First-principles data

Calculations on C12H14N2O2Se4 [P21/c] with HSE06+D3 yield an atomic volume of 12.0 Å³/atom. With PET-OMat-S (machine-learned potential), we obtain for Cd8SeS3Te4 [C2] an arithmetic mean of the Voigt and Reuss shear moduli of 14.69 GPa, a Young's modulus E in the Hill approximation of 39.40 GPa, an isotropic Poisson ratio (VRH) of 0.342, an aggregate compressional wave velocity V_P of 3.412 km s⁻¹, a S-wave velocity of the polycrystalline material of 1.674 km s⁻¹ and an elastic Debye temperature θ_D of 177.4 K. With BEEF-vdW, we obtain for orthorhombic Lu6Zn4CdSi [Cmmm, no. 65] an average DOS within approximately ±0.4 eV of the Fermi level of 0.643 states/eV per atom. Calculations on trigonal TiSnNbS6 [P-31c, no. 163] with PBEsol+DMFT yield a calculated energy gap of 0.00 eV. Calculations on Mg4SSe2Te [I-42m] with HSE06 yield a calculated minimum direct band gap of 3.381 eV. With HSE06, we obtain for orthorhombic Cs2Li2NiPdSe4 [Pmm2, no. 25] a formation enthalpy of -0.88 eV atom⁻¹. Calculations on monoclinic VMo2NbO8 [P2/m, no. 10] (biaxially strained by +1% in the (100) plane) with revTPSS yield an average DOS within approximately ±0.4 eV of the Fermi level of 0.599 states/eV per atom. Calculations on SeOCl2 [P21/m] (at 1 GPa) with rev-vdW-DF2 yield a median of the optical transition energies of 4.590 eV. Calculations on theta-TaN [P-6m2] (-1.2% biaxial strain in the (10-10) plane) with r2SCAN yield an atomic volume of 10.6 Å³/atom. Experiment gives unstrained TaN (P-6m2) a volume of 10.78 Å³/atom (diffraction). Calculations on HfTa2TiO8 [P2/m] (at 7.5 GPa) with r2SCAN yield a net spin moment of 0.16 μB/atom. With HSE06, we obtain for orthorhombic Ga2SeTe2 [Imm2, no. 44] (uniaxial strain ∥ [100]: +1.5%) a calculated energy gap of 1.92 eV. As measured, unstrained Ga2SeTe2 (defect zincblende, vacancies without long-range order, F-43m) has a band gap of 1.27 eV (optical transmission and reflectance). With SCAN+rVV10, we obtain for cubic perovskite sodium tantalate (remark: doubtful) an effective mass of electrons of 0.41 m₀. With r2SCAN, we obtain for tetragonal Y2Ni3MnGe4 [P-4m2, no. 115] (biaxially strained by -0.8% in the (001) plane) an atomic volume of 16.2 Å³/atom. With HSE06, we obtain for CdSiP2 [I-42d] (-1.5% biaxial strain in the (001) plane) a calculated energy gap of 2.17 eV. When unstrained CdSiP2 (I-42d) is measured, the band gap is 2.2 eV. With PBEsol, we obtain for hexagonal Ni8CuAu3 [P-6m2, no. 187] (at 3 gigapascals) an atomic volume of 12.2 Å³/atom. Calculations on monoclinic Sc2Bi4O9 [C2/m, no. 12] with r2SCAN yield a directionally averaged hole effective mass (harmonic mean) of 0.884 m₀.